Computed values

DFT (PBE) predicts that wurtzite GaAs has a volume per atom of 23.7 A^3/atom. When GaAs (F-43m) is measured, the volume is 22.59 Å³/atom (diffraction).

r²SCAN+rVV10 predicts that W3Ta4 [R3m] (remark: doubtful: it includes the strain energy of another functional's geometry) has an enthalpy of formation of 0.34 eV/atom.

DFT (r2SCAN) predicts that K2NiS2O6 [#166] has a largest local spin magnetic moment μ_spin of 1.710 Bohr magnetons.

DFT (r2SCAN) predicts that VPtTe4 [#10] has a total magnetic moment per atom of 0.30 Bohr magnetons per atom.

rVV10 gives Pt2S2SeTe [#156] a volume per atom of 21.8 A^3/atom.

PET-OMat-S (machine-learned potential) gives Y2GeMoS8 [#119] (-3% biaxial strain in the (001) plane, other dimensions held) a strain energy per atom of 16.18 meV per atom and a mean biaxial stress (tension positive) of -3.784 GPa.

DFT (PBEsol) predicts that Mn7PtPd6 [#123] has a volume per atom of 14.4 A^3/atom.

GLLB-SC gives BiBr3 [#182] (-3% biaxial strain in the (0001) plane) a calculated E_g^dir of 3.574 eV.